Simulation summary

HfSnSi2O8 in I-4m2, +2% biaxial strain in the (110) plane, other dimensions held; GGA-PBE; calculated direct band gap: 2.315 eV
Al1 O6 Sc2 Y1 in R32, no. 155; HSE06; calculated direct band gap: 5.033 eV
InVO4 in Cmmm; r²SCAN; calculated direct band gap: 0.828 eV
Ag1 C1 Li1 Se3 in Cc, no. 9, 3 GPa; GGA-PBEsol; calculated direct band gap: 1.228 eV
Ga1 In1 O6 Y2 in R3, no. 146, 8 GPa; PBE0@PBE; calculated direct band gap: 5.567 eV
B1 P1 in P-6m2, no. 187; HSE06@PBE; calculated direct band gap: 1.242 eV [lab value: B1 P1 (F-43m): smallest direct gap = 4.25 eV (film, photo- and electroreflectance)]
rutile HfO2; LDA; calculated direct band gap: 3.765 eV [lab value: HfO2 (monoclinic, P21/c): smallest direct gap = 5.61 eV (powder, 300 K, diffuse reflectance)]
Mo3 S8 W1, ultrathin sheet, ε = +4.5% along the shortest lattice translation, zero transverse strain; HSE06@PBE; calculated direct band gap: 1.934 eV
Al2 Ga1 In2 P5 in R3m, no. 160, +2.4% [1-100] uniaxial strain; WC; calculated direct band gap: 0.964 eV
Ag5 I2 P1 S4 in Amm2, no. 38; HSE06@PBE; calculated direct band gap: 2.432 eV
Sn2GeSiO8 in Pm; GGA-PBEsol; calculated direct band gap: 1.477 eV
Bi1 I4 Li1 in C2/m, no. 12; HSE06@PBE; calculated direct band gap: 2.845 eV
Hf1 O8 Sn3 in Cmmm, no. 65, 4.5 GPa; HSE06@PBE; calculated direct band gap: 2.775 eV
Cl4 Cs6 O1 in R-3c, no. 167, +1.6% [11-20] uniaxial strain; PBE0@PBE; calculated direct band gap: 4.437 eV
C2 Si1 Ti1 in P3m1, no. 156; optB88-vdW; calculated direct band gap: 0.905 eV
Ge1 N8 Si5 in R-3m, no. 166, under biaxial strain of +1.5% in the (0001) plane, other dimensions fixed; GGA-PBEsol; calculated direct band gap: 2.173 eV